Calculated properties

Within DFT-PBEsol, Sn3Zn2O5 (space group R-3m) is found to have a volume of 13 Å³ per atom. Within SevenNet-0 (machine-learned potential), monoclinic hafnium titanate (space group C2/m, No. 12) (-1.5% uniaxial strain along [010]) is found to have a volume of 13 Å³ per atom. rhombohedral TlSbO<sub>3</sub> (space group R-3, No. 148) was studied in MACE-MPA-0 (machine-learned potential) (remark: doubtful: it relaxed to a cell whose proportions differ from the given one's by over 8%), where its volume equals 20 Å³ per atom. Experimentally, TlSbO3 (P6322) has a volume of 17.40 Å³/atom (diffraction). rhombohedral copper indium sulfide (space group R-3m, No. 166) was studied in DFT-PBE, where its volume equals 18 Å³ per atom. As measured, CuInS2 (I-42d) has a volume of 21.20 Å³/atom (diffraction). Within rigid-ion Morse (force field), GeSiO4 (space group I41md) (-1% uniaxial strain along [110]) is found to have a volume of 9 Å³ per atom. Mn2RuPtP2 (space group Pmn21) was studied in DFT-PBEsol, where its volume equals 13 Å³ per atom. Within DFT (LDA), monoclinic silver (space group C2/m, No. 12) is found to have a volume of 16 Å³ per atom. When Ag (Fm-3m) is measured, the volume is 16.87 Å³/atom (diffraction). rhombohedral AlInNSb (space group R3m, No. 160) (at 4 GPa) was studied in PET-OMat-S (machine-learned potential), where its volume equals 21 Å³ per atom.